Computed values

ordered Ge0.5Si0.5O2(100) surface in P21, 13.2 Å film | HSE06@PBE | theoretical smallest direct gap: 3.198 eV
HfSSe in P3m1 | PBE+D3(BJ) | hole mass (harmonic mean over directions): 0.287 m_e
rhodochrosite (MnCO3) in R-3c | GGA-PBE | lattice constant a: 4.806 Å | lattice constant c: 15.76 Å; vs lab value: a = 4.75, c = 15.65 Å (G0_1 (calcite type))
ordered AlP0.5As0.5(010) surface in Cm, 17.9 Å film | GGA-PBE | theoretical band gap: 1.1 eV
Co2NiSi6 in Immm, (110) surface, 9.2 Å film | GGA-PBEsol (remark: doubtful) | density of states within about 0.2 eV of the Fermi level: 0.361 states/eV per atom
BaAlSi in P-6m2, (11-20) surface, 10.7 Å film | r²SCAN | surface energy: 0.9 J/m2
GeSb2SeTe3 in R3m, 2D form, 1 layer | WC (remark: doubtful: it includes the strain energy of another functional's geometry) | energy of formation: -0.1 eV/atom
Mo2STe3 in P3m1 | HSE | theoretical widest gap near the Fermi level: 0.700 eV | theoretical gap between filled and empty levels: 0.700 eV
ordered Zr0.25Ti0.75Si0.75Ge0.25 in Pm, neutral Si vacancy (site 2 of 3), 32-atom cell | GGA-PBEsol | mean outward shift of the defect site's first shell of neighbours: -0.021 Å | largest shift of a host atom: 0.121 Å
V2CoNi3Sn2 in Pn-3m | WC | net moment: 0.3 μB/atom
Bi4Se3Te3 in Cm, neutral Te vacancy (site 1 of 3), 30-atom cell, from the pure elements | r2SCAN+D3(BJ) | defect formation energy: 1.8 eV
wurtzite MgTe(11-20) surface, 9.2 Å film | r2SCAN+D4 | ionization energy: 6.2 eV
ZrSi2 in Cmcm, neutral Zr interstitial, 30-atom cell | r²SCAN | largest shift of a host atom: 2.054 Å
Pd2Ni5(100) surface in C2/m, 4.0 Å film | DFT-LDA | density of states within about 0.2 eV of the Fermi level: 2.163 states/eV per atom | spin polarisation near the Fermi level: -80.25 % | largest spin moment on one atom: 0.836 μB
Mg2Zn4S3Te3 in P3m1, neutral Te vacancy (site 3 of 3), 36-atom cell | HSE06@PBE | theoretical widest gap near the Fermi level: 1.393 eV | theoretical gap between filled and empty levels: 1.393 eV
SnSi2Ge3 in P1, neutral antisite Si on the Ge sublattice (site 1 of 6), 24-atom cell, from the pure elements | RPBE (remark: doubtful: it includes the strain energy of another functional's geometry) | defect formation energy: 0.0 eV
fcc Pd(111) surface, 11.2 Å film | GGA-PBE | work function: 5.2 eV; vs lab value: work function = 5.55 eV ((111) face)
SiSeS in I212121 | r²SCAN (remark: doubtful: it includes the strain energy of another functional's geometry) | energy of mixing from SiS2 and SiSe2 in the I-42d structure: 7.260 meV/atom
FeNiB2 in Pmn21 | GGA-PBE | volume: 8 Å³/atom
YScIn2N4 in Pmmm, neutral N interstitial, 32-atom cell, from the pure elements | WC (remark: doubtful: it includes the strain energy of another functional's geometry) | defect formation energy: 2.1 eV
LaIrSi3 in I4mm, substitutional Ba impurity at the La site, 1 in 5 | r²SCAN | substitution energy: 1.6 eV
CaB6 in Pm-3m, (110) surface, 11.7 Å film | r²SCAN | mean distance to the nearest neighbour: 1.854 Å | distance between the film's outermost nuclei: 10.49 Å | shortest distance between two atoms: 1.636 Å
MgSc2Ga2(100) surface in P4/mbm, 10.8 Å film | r²SCAN | mean distance to the nearest neighbour: 2.733 Å | distance between the film's outermost nuclei: 9.494 Å | shortest distance between two atoms: 2.533 Å
MoReS2Te2 in Imm2 | RPBE | density of states within about 0.4 eV of the Fermi level: 0.399 states/eV per atom